We ran DFT-PBEsol on HZO (space group Pc, #7) (-1.6% biaxial strain in the (001) plane) and found that its cell length a is 4.975 Å, its lattice parameter b is 4.953 Å, its lattice parameter c is 5.302 Å, its volumetric mass density is 8.483 g cm⁻³, its average nearest-neighbor distance ⟨dNN⟩ is 2.048 Å and its shortest Zr nearest-neighbour distance is 2.018 Å.

When Mg3Zn5O8 (space group Pm) (+1.5% shear strain between [001] and [010]) is calculated with DFT-PBE, the energy relative to the unstrained structure is 0.369 meV per atom and the shear component of the stress tensor is 0.635 GPa.

We ran DFT-PBEsol on Ga2PAs (space group Pmn21) and found that its calculated bandgap is 1.04 eV. In the lab, Ga2PAs (alloy, F-43m) shows a band gap of 2.0 eV (300 K).

When ScIn2AlN4 (space group Fmmm, #69) is calculated with PBE0 (remark: doubtful: it includes the strain energy of another functional's geometry), the ΔE relative to the Pmmm configuration is -30.65 meV per atom.

When MgGeSi2P4 (space group I-4) is calculated with DFT-PBEsol, the E_form is -0.15 eV atom⁻¹.

When fcc copper is calculated with DFT-r2SCAN, the density of states N(E) averaged over approximately EF ± 0.2 eV is 0.285 states/eV per atom, the Fermi velocity averaged over the Fermi surface is 11.41 10⁵ m/s, the modulus of rigidity (Hill average) is 57.72 GPa, the E_Hill is 155.0 GPa, the second-order elastic constant C11 is 202.2 GPa and the second-order elastic constant C12 is 144.9 GPa. Experiment gives it a shear modulus of 44 GPa (approximate), a Young's modulus of 129.8 GPa (fcc), a C11 of 168 GPa (fcc, single crystal) and a C12 of 121 GPa (single crystal, 300 K).

When Y2FeGa10 (space group I4/mmm) is calculated with DFT-PBE, the maximum atom-resolved spin moment is 0.900 Bohr magnetons.

We ran WC on AuZn3 (space group P-6m2, #187) and found that its E_form is -0.08 eV atom⁻¹. When AuZn3 (Pm-3n) is measured, the formation enthalpy is -93.8 kJ/mol (298 K).

We ran DFT-PBE on TiCr6Sn6 (space group Cmmm, #65) and found that its volume is 17.9 Å³ per atom.

We ran RPBE on Ca2BiTaO6 (space group P4/mmm, #123) and found that its density of states N(E) averaged over approximately EF ± 0.2 eV is 0.082 states/eV per atom.

We ran DFT (LDA) on AlBiFe2O6 (space group R3) and found that its net spin moment is 0.00 Bohr magnetons per atom.

We ran DFT-PBEsol on In3GaP4 (space group Cm, #8) (+1% uniaxial strain along [001]) and found that its calculated bandgap is 0.54 eV. When In0.75Ga0.25P (P63mc) is measured, the band gap is 1.6 eV (nanostructure, 10 K, photoluminescence assigned to band-to-band emission).

We ran DFT-PBE on HfTi5N6 (space group P-6m2) and found that its density of states N(E) averaged over approximately EF ± 0.4 eV is 0.373 states/eV per atom.

We ran DFT-r2SCAN on PbSnTi2O6 (space group P4/mmm, #123) and found that its calculated bandgap is 1.49 eV.

When LiFeS2O8 (space group C2/m, #12) (+0.75% biaxial strain in the (100) plane) is calculated with SevenNet-l3i5 (machine-learned potential), the volume is 12.4 Å³ per atom.

When KScAg4O4 (space group I-4m2, #119) is calculated with DFT (LDA) (remark: doubtful), the hole effective mass (harmonic mean over directions) is 1.796 m_0.

When NbTaRuCo5 (space group Pmm2) (at 5 GPa) is calculated with DFT-PBEsol, the volume is 11.8 Å³ per atom.

When HfSi2N4 (space group Cc) is calculated with PET-OMAD-S (machine-learned potential), the volume is 10.6 Å³ per atom.

We ran r²SCAN+D3(BJ) on GaAlN2 (space group P3m1) and found that its hole effective mass (harmonic mean over directions) is 0.633 m_0.

When SbNbP2Cl2 (space group P-6m2, #187) (at 0.5 GPa) is calculated with DFT (LDA), the density of states N(E) averaged over approximately EF ± 0.2 eV is 0.510 states/eV per atom.

When Li2MgZrO4 (space group I-4m2, #119) is calculated with PBE0, the calculated minimum direct energy gap is 5.689 eV.

When BaSrZrTiO6 (space group Pmm2) (-1.5% uniaxial strain along [001]) is calculated with rigid-ion Morse (force field) (remark: doubtful), the energy relative to the unstrained structure is 2.712 meV per atom and the axial stress under uniaxial loading (tensile positive) is -4.412 GPa.

We ran revPBE+D3(BJ) on AuSbCl2I2 (space group P3m1, #156) and found that its density of states N(E) averaged over approximately EF ± 0.2 eV is 0.602 states/eV per atom.

When WMo (space group Cmmm, #65) is calculated with DFT (LDA), the density of states N(E) averaged over approximately EF ± 0.2 eV is 0.554 states/eV per atom and the Fermi velocity averaged over the Fermi surface is 7.558 10⁵ m/s.

When Ba2Nb2O7 (space group Cmc21, #36) is calculated with DFT-PBEsol, the E_form is -3.04 eV atom⁻¹.

We ran rev-vdW-DF2 on Sn5Ge3O8 (space group Cm) and found that its hole effective mass (harmonic mean over directions) is 1.681 m_0.

We ran DFT-r2SCAN on KYNb2O6 (space group P4/mmm, #123) and found that its E_form is -2.92 eV atom⁻¹.

When niobium oxide arsenate (space group P4/nmm, #129) (on the lattice of NbPO5) is calculated with DFT-PBEsol (remark: without LO-TO splitting), the maximum zone-center phonon frequency (no LO-TO splitting) is 1074 1/cm.

We ran DFT-PBEsol on Ga5AlN6 (space group P3m1, #156) (-2.4% biaxial strain in the (0001) plane) and found that its volume is 10.8 Å³ per atom.

When rutile SnO2 (space group P42/mnm) (-0.75% uniaxial strain along [001]) is calculated with DFT-PBE, the cell length a is 4.845 Å, the lattice parameter c is 3.218 Å, the volumetric mass density is 6.625 g cm⁻³, the average nearest-neighbor distance ⟨dNN⟩ is 2.086 Å, the shortest O nearest-neighbour distance is 2.086 Å and the maximum first-shell bond length around oxygen is 2.099 Å. Experimentally, unstrained SnO2 (P42/mnm) has a density of 6.99 g/cm³. Experimentally, unstrained SnO2 (rutile, P42/mnm) has a = 4.737, c = 3.186 Å (298 K).

When InAgB2C2 (space group P-3m1) is calculated with vdW-DF-cx, the density of states N(E) averaged over approximately EF ± 0.2 eV is 0.176 states/eV per atom.

When Sn4S3Se4Te (space group P3m1, #156) (on the lattice of W4S3Se4Te) is calculated with DFT-r2SCAN, the calculated bandgap is 0.00 eV.